| Formula | Space group | System | observed | Method | Average volume per atom [Å3/atom] |
|---|---|---|---|---|---|
| SiO2 | I-42d | +2% uniaxial strain along [110] | unstrained SiO2 (P3121): volume 12.62 Å³/atom (diffraction) | hybrid DFT (HSE06) | 15.8 |
| Mo2ReSSe5 | #8 | ε_biax = -1.6% in the (001) plane | - | r2SCAN+D3(BJ) | 19.4 |
| Br5ClCs2Ru | #107 | - | - | optB88-vdW | 32.2 |
| Ga5InP3Sb3 | #156 | - | - | r2SCAN+D3(BJ) | 25.0 |